DFT results

DFT-PBEsol gives orthorhombic ordered Hf₁.₅Zr₀.₅Co (space group Pmc2₁, #26) an atomic volume of 17.6 Å^3/atom. MACE-MPA-0 (machine-learned potential) predicts that FeAl5Cd (space group Ama2) has an atomic volume of 15.8 Å^3/atom. DFT-PBEsol gives orthorhombic iridium lead germanide (Ir₄Pb₃Ge) (space group Pmm2, #25) an atomic volume of 19.4 Å^3/atom. PET-OMat-S (machine-learned potential) predicts that rhombohedral Mg₃Ni₂In₂ intermetallic (space group R3̄m, #166) has an atomic volume of 18.0 Å^3/atom. SevenNet-0 (machine-learned potential) gives tetragonal Cs₂SbOF₅ (space group I4mm, #107) an atomic volume of 23.3 Å^3/atom. PET-OMAD-S (machine-learned potential) gives rutile-type tungsten dioxide an atomic volume of 11.0 Å^3/atom. When WO2 (P21/c) is measured, the volume is 11.09 Å³/atom (diffraction). MACE-MPA-0 (machine-learned potential) gives rhombohedral Fe₅Pt intermetallic (space group R3̄m, #166) (remark: not the ground state; doubtful: it relaxed to a cell whose proportions differ from the given one's by over 8%) an atomic volume of 15.0 Å^3/atom. rev-vdW-DF2 gives Cu2MoSe4 (space group P-42m) an atomic volume of 23.6 Å^3/atom. PET-OMAD-S (machine-learned potential) gives monoclinic Sr₂Ca₂Sn₃PbTe₈ (space group C2/m, #12) an atomic volume of 33.1 Å^3/atom. DFT-PBEsol gives tetragonal KReClF₅ (space group I4mm, #107) an atomic volume of 24.7 Å^3/atom. hybrid DFT (HSE06) gives orthorhombic ordered TaW₀.₅Mo₂.₅ (space group Fmmm, #69) an atomic volume of 16.0 Å^3/atom. DFT (r2SCAN) gives tetragonal ordered Sn₀.₅Ge₀.₅S₂ (space group I4̄, #82) an atomic volume of 26.4 Å^3/atom. GFN1-xTB (tight binding) predicts that triclinic ordered PtSe₀.₁₂₅S₀.₈₇₅ (space group P1, #1) has an atomic volume of 18.0 Å^3/atom. PET-OMat-S+D3(BJ) (machine-learned potential) predicts that orthorhombic aluminium selenide (space group Cmc2₁, #36) has an atomic volume of 22.7 Å^3/atom. As measured, Al2Se3 (Cc) has a volume of 24.63 Å³/atom (diffraction). DFT (r2SCAN) predicts that orthorhombic In₃GaP₃Sb (space group Amm2, #38) has an atomic volume of 26.5 Å^3/atom. DFT-PBEsol predicts that monoclinic magnesium silver indium sulfide (Mg₂AgInS₄) (space group Cm, #8) has an atomic volume of 23.1 Å^3/atom. DFT (r2SCAN) predicts that tetragonal ScZr₈ intermetallic (space group I4/mmm, #139) has an atomic volume of 23.4 Å^3/atom. SCAN+rVV10 gives monoclinic SnGe₅SSe₅ (space group Pm, #6) an atomic volume of 23.0 Å^3/atom. rev-vdW-DF2 predicts that monoclinic hafnium zirconium titanium selenide (Hf₂ZrTiSe₈) (space group C2/m, #12) has an atomic volume of 24.9 Å^3/atom. EAM (force field) predicts that tetragonal Fe₅Pt₄Pd intermetallic (space group P4/mmm, #123) has an atomic volume of 12.9 Å^3/atom. DFT-PBEsol predicts that monoclinic Cu₃Al₅ intermetallic (space group C2/m, #12) has an atomic volume of 14.0 Å^3/atom. DFT-PBEsol predicts that orthorhombic Fr₃KBr₂Cl₂ (space group Cmmm, #65) has an atomic volume of 43.1 Å^3/atom. DFT-PBEsol gives tetragonal palladium chromium oxide (PdCrO₄) (space group I4₁md, #109) an atomic volume of 9.9 Å^3/atom. DFT (r2SCAN) gives Mg2SnO4 (space group Cmc21) an atomic volume of 10.6 Å^3/atom. DFT-PBEsol gives monoclinic Ba₂CuAsO (space group P2₁/m, #11) an atomic volume of 23.7 Å^3/atom. hybrid DFT (HSE06) predicts that tetragonal MoRh₆Ga intermetallic (space group P4/mmm, #123) has an atomic volume of 13.7 Å^3/atom. AM05 predicts that monoclinic HfAu₄Hg intermetallic (space group C2/m, #12) has an atomic volume of 18.2 Å^3/atom. PET-OMat-S (machine-learned potential) predicts that orthorhombic niobium germanide (Nb₈Ge) (space group Fmmm, #69) has an atomic volume of 18.0 Å^3/atom. PET-OMat-S (machine-learned potential) predicts that Ta3VFe4P4 (space group Pm) has an atomic volume of 12.4 Å^3/atom. BEEF-vdW predicts that hexagonal Hf₆CoIn₂ intermetallic (space group P6̄2m, #189) has an atomic volume of 21.0 Å^3/atom. HISS predicts that orthorhombic Hf₃Ir₃Co₃Al₂In (space group Imm2, #44) has an atomic volume of 15.4 Å^3/atom. hybrid DFT (HSE06) gives Tl2HgSiTe4 (space group I-42m) an atomic volume of 32.7 Å^3/atom.